Calculated properties

crystal	space group	system	experimental value	theory	remark	result
B2 Ga1 N1 P2	P3m1, no. 156	-	-	SOGGA	-	ΔE_f -0.47 eV/atom
cesium hexabromotantalate(V)	C2/m, no. 12	-	-	r²SCAN	doubtful	conduction-band effective mass 1.46 m₀
Se8 Ta1 W3	P-6m2, no. 187	-	-	r²SCAN	doubtful: it includes the strain energy of another functional's geometry	ΔE_f -0.69 eV/atom
BeCdSiO4	I-4	-	-	HSE	-	conduction-band effective mass 0.43 m₀
O6 Pb2 Sn1 Zr1	P4/mmm, no. 123	-	-	DD-PBE0	-	calculated minimum direct energy gap 3.525 eV; median of the energy distribution of optical transitions 7.134 eV
Rb2AgHoF6	P4/mcc	-	-	r²SCAN	-	largest on-site spin moment 3.879 μB
Cd2 Hg1 S4 Zn1	I-42m, no. 121	-	-	PET-OMat-S (machine-learned potential)	-	atomic volume 24.7 Å³ per atom
LiZn2ScO4	I-4	-	-	evGW@r2SCAN	-	calculated energy gap 5.71 eV
F6 In2 Mo1 Na1	Fm-3m, no. 225	-	-	MACE-MPA-0 (machine-learned potential)	-	lowest optical-branch frequency at the BZ center (negative for an imaginary mode) -53.22 cm^-1
Co2 Ge3 Nb3 W1	Amm2, no. 38	-	-	AM05	doubtful: it includes the strain energy of another functional's geometry	ΔE_f -0.41 eV/atom
C2I4O2Pt2	C2/c	-	-	DD-r2SCANH	-	calculated energy gap 3.15 eV
As1 Ga4 N1 P2	P3m1, no. 156	on the lattice of Al4NP2As	-	vdW-DF-cx	-	DOS within ~0.2 eV of E_F 0.053 states/eV per atom
Ag4SiGeS6	Cm	at 6 GPa	-	HSE	-	calculated energy gap 2.08 eV
MnRe2O8	P-3m1	+1.5% biaxial strain in the (0001) plane, other dimensions held	-	HSE	not the ground state	total magnetic moment per atom 0.45 μB per atom
Cu3 Nb2 S8	P-3m1, no. 164	-	-	PBEsol+SOC	-	total magnetic moment per atom 0.12 μB per atom
Cd1 Fe6 Ga1	P4/mmm, no. 123	-	-	PET-OMat-S (machine-learned potential)	-	lowest optical-branch frequency at the BZ center (negative for an imaginary mode) 117.5 cm^-1
In3GaAs4	Amm2	+4.5% biaxial strain in the (001) plane	unstrained In0.75Ga0.25As (alloy, F-43m): band gap 0.57 eV (12 K, band-to-band photoluminescence peak)	rev-vdW-DF2	-	calculated energy gap 0.00 eV
B4 In1 N2 P3	R3m, no. 160	-	-	LDA	-	calculated energy gap 0.00 eV
Cu5 In1 Zn4	P4/mmm, no. 123	-0.8% uniaxial strain along [110]	-	r²SCAN	-	atomic volume 13.2 Å³ per atom
YZr2Co4Zn	R-3m	-	-	MACE-MPA-0 (machine-learned potential)	doubtful: it relaxed to a cell whose proportions differ from the given one's by over 8%	G_VRH 42.80 GPa; aggregate Young's modulus Y (VRH) 114.4 GPa; elastic stiffness constant C11 206.7 GPa; elastic stiffness constant C12 104.7 GPa; elastic stiffness constant C13 101.7 GPa; elastic stiffness constant C33 107.8 GPa
Se1 Te1 Zr1	P3m1, no. 156	-	-	r2SCAN+rVV10	-	atomic volume 28.3 Å³ per atom
Ni1 Sb2 V1	P63/mmc, no. 194	-	-	GGA-PBEsol	-	elastic stiffness constant C33 208.3 GPa; elastic stiffness constant C44 95.27 GPa; Poisson's ratio (Hill) 0.296; polycrystalline P-wave velocity 5.013 km s⁻¹; shear sound speed (polycrystalline) 2.700 km s⁻¹; Debye characteristic temperature from elastic data 343.0 K
Al1 Ni1 W1	Cmmm, no. 65	-	-	r²SCAN	-	DOS within ~0.2 eV of E_F 0.586 states/eV per atom
Bi4 S1 Se4 Te1	C2/m, no. 12	-	-	r2SCAN+rVV10	-	atomic volume 29.6 Å³ per atom